Computed values

trigonal Y4Sb2S3 (space group P-3m1, No. 164) (in the Bi4Sb2S3 lattice) was studied in HSE06+D3(BJ) (remark: doubtful: the gap is so narrow that the bands may be crossed or inverted), where its calculated lowest direct band-gap energy E_dir equals 1.195 eV. rhombohedral BePb3S2Te2 (space group R3m, No. 160) was studied in DFT-HSE06, where its calculated lowest direct band-gap energy E_dir equals 1.256 eV. monoclinic Na2ThAu2Te4 (space group C2/m, No. 12) was studied in DFT-HSE06, where its calculated lowest direct band-gap energy E_dir equals 1.249 eV. trigonal ordered AlAs0.5Sb0.5 (space group P3m1, No. 156) was studied in DFT-r2SCAN, where its calculated lowest direct band-gap energy E_dir equals 0.752 eV. Within DFT-HSE06, MgCd3Hg2S6 (space group P3m1) is found to have a calculated lowest direct band-gap energy E_dir of 1.356 eV. monoclinic CsKAg2O4 (space group C2, No. 5) was studied in DFT-HSE06, where its calculated lowest direct band-gap energy E_dir equals 3.143 eV. cubic antiperovskite Mg3NSb (in the Mg3NBi lattice) was studied in DSH, where its calculated lowest direct band-gap energy E_dir equals 1.451 eV. Experimentally, Mg3NSb (Pm-3m) has a smallest direct gap of 1.3 eV (film, 295 K, optical absorption onset). monoclinic Zn6Te5S (space group Cm, No. 8) ((001) biaxial strain, ε = +2%) was studied in r²SCAN+D3(BJ)+SOC, where its calculated lowest direct band-gap energy E_dir equals 0.733 eV. Within DFT-HSE06, wurtzite BeTe (space group P63mc) (+1.2% biaxial strain in the (0001) plane) is found to have a calculated lowest direct band-gap energy E_dir of 3.374 eV. Experiment gives unstrained BeTe (F-43m) a smallest direct gap of 4.1 eV (298 K). hexagonal CsBeAs (space group P63/mmc, No. 194) was studied in DFT-HSE06, where its calculated lowest direct band-gap energy E_dir equals 1.393 eV and its hole effective mass m_h* harmonically averaged over directions equals 0.337 mₑ. Within DFT-r2SCAN, tetragonal AgCd2InS4 (space group I-42m, No. 121) is found to have a calculated lowest direct band-gap energy E_dir of 1.113 eV. Ga5PAs4 (space group R3m) was studied in HISS, where its calculated lowest direct band-gap energy E_dir equals 1.956 eV. Experiment gives Ga5PAs4 (alloy, F-43m) a band gap of 1.62 eV (300 K).